Computed values

At the PW91 level, Pb8SeS3Te4 (No. 166) shows a hole effective mass (harmonic mean over directions) of 0.109 m₀.
According to MACE-MPA-0+D3(BJ) (machine-learned potential), Ba4SeS7 (No. 1) has a mean atomic volume of 30 Å³/atom.
At the DFT-PBEsol level, a neutral Ga vacancy in ZrZn2Ga (P4/mmm) (32-atom cell) shows an average outward movement of the atoms coordinating the defect site of -0.025 Å and a maximum atomic displacement in the host lattice of 0.034 Å.
At the HSE06@PBE level, the (11-20) facet of wurtzite GaP (15.3 Å thick layer) shows a calculated energy gap of 2.1 eV. As measured, GaP (wurtzite, P63mc) has a band gap of 2.13 eV (nanostructure, 4 K).